Computed values

With PBE0, we obtain for tarapacaite (dipotassium chromate) (remark: the highest polar mode's) a Γ-point TO mode frequency of 994 1/cm.
As measured, CeO2 (Fm-3m) has a volume of 13.20 Å³/atom (diffraction). Calculations on ceria (cerium(IV) oxide) (Fm-3m, No. 225) with LAK yield a cell volume per atom of 14 Å3/atom.